Computed values

Task: estimate the r2SCAN+U result for HfFeNiO5 (P2_1/c).
Answer: largest atom-resolved magnetic moment 3.92 μB and energy of the lowest non-ferromagnetic order relative to the ferromagnetic state -50 meV per magnetic atom

Task: estimate the DFT-r2SCAN result for Tc9Ge (Amm2).
Answer: formation energy per atom -0.05 eV/atom

Task: estimate the DFT-r2SCAN result for Ti3Cu4O8 (P2/c).
Answer: G-modulus 39 GPa and elastic modulus 104 GPa

Q: What does DFT-r2SCAN give for Ta3O4N (C2/m)?
A: The density is 10.57 g/cm^3, the energy relative to competing phases is 346 meV/atom, the cohesive energy (E_coh) is 7.18 eV/atom and the density of states at the Fermi energy is 0.18 per eV per atom.

Task: estimate the r2SCAN+rVV10 result for the (100) facet of PbGeAs2 (I-42d) (remark: perhaps lowered by a distortion).
Answer: surface energy γ 0.46 J m-2

Q: What does DFT-r2SCAN give for Ta2Hf2MgN6H2 (R-3m)?
A: The mean atomic volume is 10.3 A^3/atom.

Q: What does r2SCAN+rVV10 give for VNbO4F2 (P3)?
A: The calculated min. direct gap is 1.79 eV.

Q: What does DFT-r2SCAN give for the (001) facet of V8CuO20 (Amm2) (remark: may be polar)?
A: The surface energy γ is 0.21 J m-2.

Task: estimate the DFT-r2SCAN result for VTiNd2O6 (P2/c) (remark: 4f levels left out).
Answer: calculated band gap 0.64 eV

Q: What does DFT-r2SCAN give for NbBiSrO5 (P2_1/c)?
A: The density is 5.64 g/cm^3, the energy relative to competing phases is 49 meV/atom and the cohesive energy (E_coh) is 5.64 eV/atom.

Q: What does r2SCAN+rVV10 give for Pd2SeS (Pmc21) (no spin)?
A: The formation energy per atom is -0.40 eV/atom.

Task: estimate the r2SCAN+U result for NbCr2O6 (P2_1) (remark: the magnetic order is undecided).
Answer: net magnetic moment μ 0.56 μ_B/atom

Task: estimate the DFT-r2SCAN result for the (001) facet of FeMn4CoN4 (Cmmm).
Answer: surface energy γ 0.92 J m-2

Q: What does r2SCAN+rVV10 give for GeWTe3 (Pnma)?
A: The mean atomic volume is 27.2 A^3/atom.

Task: estimate the DFT-r2SCAN result for ZnIr4Zr (P4/mmm).
Answer: formation energy per atom -0.57 eV/atom

Task: estimate the DFT-HSE06 result for K3Na(SeS)(CO3) (P1).
Answer: calculated band gap 2.92 eV

Task: estimate the G₀W₀@HSE06 with spin-orbit coupling result for AgSbSe (P21/c).
Answer: energy margin of the topological classification (G0W0) 1.04 eV

Task: estimate the DFT-r2SCAN result for Sc2SrO2 (P4/nmm).
Answer: formation energy per atom -2.50 eV/atom

Q: What does DFT-HSE06 give for ZnSiN2 (zinc silicon nitride) (I-42d)?
A: The calculated min. direct gap is 4.77 eV.

Task: estimate the DFT-r2SCAN result for Co3C2 (C2/m) (remark: the magnetic order is undecided).
Answer: net magnetic moment μ 1.08 μ_B/atom

Task: estimate the DFT-PBEsol result for PtLuRbTeO7 (Ima2).
Answer: formation energy per atom -1.63 eV/atom

Q: What does r2SCAN+rVV10 give for WO7N2 (P1)?
A: The formation energy per atom is -1.05 eV/atom.

Task: estimate the DFT-r2SCAN result for RhInSrO4 (P6_3mc).
Answer: net magnetic moment μ 0.00 μ_B/atom

Task: estimate the r2SCAN+rVV10 result for MnS (manganese monosulfide) (P6_3/mmc).
Answer: mean atomic volume 16.8 A^3/atom
In experiments on MnS (F-43m), the volume is 21.95 Å³/atom (diffraction).

Task: estimate the DFT-r2SCAN result for the (120) facet of ReLuN3 (Pnma).
Answer: surface energy γ 1.33 J m-2

Task: estimate the r2SCAN+rVV10 result for TiCo3S5 (C2/m).
Answer: net magnetic moment μ 0.00 μ_B/atom

Task: estimate the DFT-r2SCAN result for TiCa4O5 (C2/m).
Answer: formation energy per atom -3.08 eV/atom

Task: estimate the DFT-r2SCAN result for MoGa2O6 (P2_1/c).
Answer: net magnetic moment μ 0.00 μ_B/atom

Task: estimate the DFT-r2SCAN result for Ga3Ge6N11 (Cm) (NM calculation).
Answer: density 5.55 g/cm^3 and cohesive energy (E_coh) 4.45 eV/atom

Task: estimate the DFT-r2SCAN result for Mn2BaSb2 (I4/mmm).
Answer: largest atom-resolved magnetic moment 4.15 μB, magnetization 0.00 T and energy of the lowest non-ferromagnetic order relative to the ferromagnetic state -307 meV per magnetic atom
Experimentally, it has an ordered moment of 3.83 μB (for Mn, at 6 K, by neutron diffraction, on a single crystal).

Task: estimate the r2SCAN+rVV10 result for TiPtYTe5 (P2_1/m).
Answer: largest atom-resolved magnetic moment 0.82 μB, magnetization 0.00 T, Fermi-level spin polarization magnitude 0.00 % and energy of the lowest non-ferromagnetic order relative to the ferromagnetic state -4 meV per magnetic atom

Task: estimate the r2SCAN+U result for WFe2O6 (Cc).
Answer: stabilization energy of the most stable spin configuration found, collinear or not, relative to the trial's own configuration 0.8 meV per magnetic atom, noncollinear stabilization energy with the crystal structure held fixed 0.8 meV per magnetic atom, angle between the closest noncollinear magnetic moments 23 degrees, stabilisation energy of non-collinear magnetic order with respect to the lowest-energy collinear order 0.8 meV per magnetic atom, energy lowering from the most stable planar or collinear to a non-coplanar spin structure 0.0 meV per magnetic atom and energy of the FM state above the lowest magnetic order (collinear or noncollinear) 212 meV per magnetic atom